OFR2 gives Pd7Ta (space group Fm-3m) a volume of 14.8 Å³ per atom.

r²SCAN gives Fe3Mn2Pt3 (space group R3m) (pressure: 6 GPa) a volume of 13.6 Å³ per atom.

GLLB-SC predicts that scheelite-type PWO (space group I41/a) (+0.5% axial strain in the [001] direction) has a theoretical band gap of 5.18 eV. Experiment gives unstrained PbWO4 (I41/a) an optical gap of 4.3 eV (exciton peak from polarized reflectivity).

PET-MAD-S 1.6 (machine-learned potential) gives CuP2Ti6 (space group P-62m) a volume of 14.9 Å³ per atom.